In₇CrV₈O₃₂ (No. 12); DFT-r2SCAN; ΔHf -2.30 eV/atom
GdNi₂P₂ (No. 139); DFT-r2SCAN; ΔHf -1.07 eV/atom
ScMg₁₁Zn (No. 12); DFT-r2SCAN; ΔHf 0.01 eV/atom
Ti₂SnO₆ (No. 162); r2SCANh; ΔHf -2.82 eV/atom
zincblende sodium chloride; DFT-r2SCAN; ΔHf -1.99 eV/atom [observed: NaCl (Fm-3m): formation enthalpy -411 kJ/mol, or -2.13 eV/atom (298 K, thermochemical table)]
FePt₇N₁₆ (No. 148); DFT-r2SCAN; ΔHf 0.35 eV/atom
LiBaLuS₃ (No. 12); DFT-r2SCAN; ΔHf -2.20 eV/atom
Ca₂Rh₂As (No. 43); r2SCAN+rVV10; ΔHf -0.81 eV/atom
mullite-type Bi₂Ga₄O₉; DFT-HSE06; ΔHf -1.70 eV/atom
TiTa₂Mo (No. 71); DFT-r2SCAN; ΔHf -0.07 eV/atom
Sc₄Ni₃Ga (No. 166); DFT-r2SCAN; ΔHf -0.51 eV/atom
Au₂ZnAl (No. 225); DFT-r2SCAN; ΔHf -0.26 eV/atom
TmIn₂Sn (No. 123); DFT-r2SCAN; ΔHf -0.45 eV/atom
LiCdVO₄ (lithium cadmium vanadate) (No. 63); DFT-r2SCAN; ΔHf -2.24 eV/atom
Zn₂SnSiP₄ (No. 82); DFT-r2SCAN; ΔHf -0.33 eV/atom
Sb₂TeS₂ (No. 160); rev-vdW-DF2; ΔHf -0.23 eV/atom